{"compound": "B1 FNa", "method": "r2SCAN0", "remark": "without LO-TO splitting", "ω_max(Γ) [1/cm]": 267, "experiment": "highest zone-centre phonon 250.5 cm⁻¹"}
{"compound": "pyrochlore Nd2O7Zr2", "method": "r2SCAN+D4", "remark": "without LO-TO splitting", "ω_max(Γ) [1/cm]": 757}
{"compound": "rocksalt FLi", "method": "vdW-DF-cx", "remark": "without LO-TO splitting", "ω_max(Γ) [1/cm]": 313, "experiment": "highest zone-centre phonon 305.2 cm⁻¹"}
{"compound": "B1 IK", "method": "SCAN", "remark": "without LO-TO splitting", "ω_max(Γ) [1/cm]": 103, "experiment": "IK (Fm-3m): highest zone-centre phonon 101 cm⁻¹ (film, far-infrared transmission)"}
{"compound": "sulvanite (Cu3S4V)", "method": "HSE06+D3", "remark": "without LO-TO splitting", "ω_max(Γ) [1/cm]": 467}
{"compound": "tetragonal F2HK", "method": "revPBE", "remark": "without LO-TO splitting", "ω_max(Γ) [1/cm]": 1344, "experiment": "highest zone-centre phonon 1450 cm⁻¹ (infrared absorption between 90 and 293 K)"}
{"compound": "YAG (Y3Al5O12)", "space_group": "Ia-3d", "method": "revTPSS", "remark": "without LO-TO splitting", "ω_max(Γ) [1/cm]": 844, "experiment": "highest zone-centre phonon 857 cm⁻¹ (garnet, powder, 300 K, Raman spectroscopy)"}
{"compound": "magnetoplumbite-type Fe12O19Sr", "method": "RPBE", "remark": "without LO-TO splitting", "ω_max(Γ) [1/cm]": 599, "experiment": "Fe12O19Sr (hexagonal M-type hexaferrite, P63/mmc): highest zone-centre phonon 734 cm⁻¹ (film, 300 K, Raman)"}